First-principles data

Formula	Space group	Case	Functional	Remark	Result	expt.
CuPtAsS$_{2}$	No. 36	(130)-oriented surface	the study of adsorption in HSE06 (starting from r2SCAN's structures)	-	HSE06-calculated sulfur adsorption energy ΔE_S -0.08 eV	-
Fe$_{13}$Ir$_{3}$	No. 123	(110)-oriented surface	r²SCAN	-	O adsorption energy (r2SCAN) -1.319 eV	-
ordered Ba$_{0.5}$Ca$_{0.5}$Sn	No. 38	(001)-oriented surface	r²SCAN	-	surface energy per unit area 0.34 J/m^2	-
chalcopyrite ZnSnP$_{2}$	-	-	r2SCAN+rVV10	-	heat of formation -0.26 eV per atom	formation enthalpy = -86.6 kJ/mol
MnCo$_{2}$Ga$_{4}$	No. 123	(112)-oriented surface	r²SCAN	on (112), next to Co and Ga	r2SCAN dissociative adsorption energy of H$_{2}$ (adjacent fragments) -0.78 eV	-
MnCoAl2	P4/mmm	(102) surface	PET-MAD, on structures that it relaxed and DFT didn't	on (102), C next to Al and Mn, H to Mn	MLIP energy of adjacent coadsorbed CH$_{4}$ fragments (MLIP-relaxed structures) -0.73 eV	-
Ba$_{2}$Ga$_{3}$Ge	No. 187	neutral vacancy on the Ga sublattice ($\mathrm{V_{Ga}}$), Ga-rich	r2SCAN+rVV10	-	defect formation enthalpy ΔH$_{f}$ 0.75 eV	-
MoSiB	No. 63	(010)-oriented surface, slab: large	BEEF-vdW, on RPBE's structures	-	H adsorption energy (BEEF-vdW) 0.05 eV	-
Mo$_{2}$C	No. 60	-	r²SCAN	-	shear elastic modulus 157 GPa; elastic modulus (E) 403 GPa	shear modulus = 139 GPa (ultrasonic pulse-echo), Young's modulus = 351 GPa (ultrasonic pulse-echo)
Ta$_{5}$Ga$_{2}$C$_{3}$	No. 166	(0001)-oriented surface, slab: large	RPBE	-	E$_{ad}$ of O using RPBE -2.263 eV	-
Mn$_{5}$O$_{8}$	No. 12	-	a learned potential, on slabs that it relaxed and DFT didn't	-	Wulff-averaged surface energy from slabs optimized by a machine learning interatomic potential without DFT relaxation 1.16 J/m^2; fractional contribution of the dominant facet family to the Wulff surface area, using MLFF-relaxed rather than DFT-relaxed slabs 28 %; flatness of the Wulff construction from slabs optimized with a machine-learned interatomic potential and not with DFT 1.11; elongation of the Wulff polyhedron based on surface slabs relaxed by a machine-learned force field instead of DFT 1.126; Wulff shape sphericity (MLIP-relaxed slabs, no DFT relaxation) 0.93	-
double perovskite Ba$_{2}$NiMoO$_{6}$	No. 225	-	r2SCAN+U (on a learned potential's structures, which DFT didn't relax again where its forces were small, with any size correction from that potential's own relaxations)	-	migration barrier E$_{m}$ for 3D O diffusion by the vacancy mechanism 1.49 eV	-
Mn$_{4}$Ni$_{15}$Ga	No. 123	P interstitial ($\mathrm{P_{i}}$)	r²SCAN	-	excess volume of the cell with one added P atom over the pristine cell 17.4 Å³; total magnetic moment of the cell with one extra P atom relative to the pristine cell -1.44 μB	-
HfZr2C3	P-3m1	interstitial Ni	r²SCAN	-	single-atom nickel binding energy in the host -4.30 eV; excess volume of the cell with one added Ni atom over the pristine cell 14.6 Å³; total magnetic moment of the cell with one extra Ni atom relative to the pristine cell 0.00 μB	-
PbP$_{7}$	No. 14	-	r²SCAN	-	clamped-ion permittivity ε$_{∞}$ computed with the r2SCAN functional 11.94	-
chalcopyrite AgAlSe$_{2}$	-	neutral vacancy on the Ag sublattice ($\mathrm{V_{Ag}}$), Ag-rich	r2SCAN+rVV10	-	defect formation enthalpy ΔH$_{f}$ 0.86 eV	-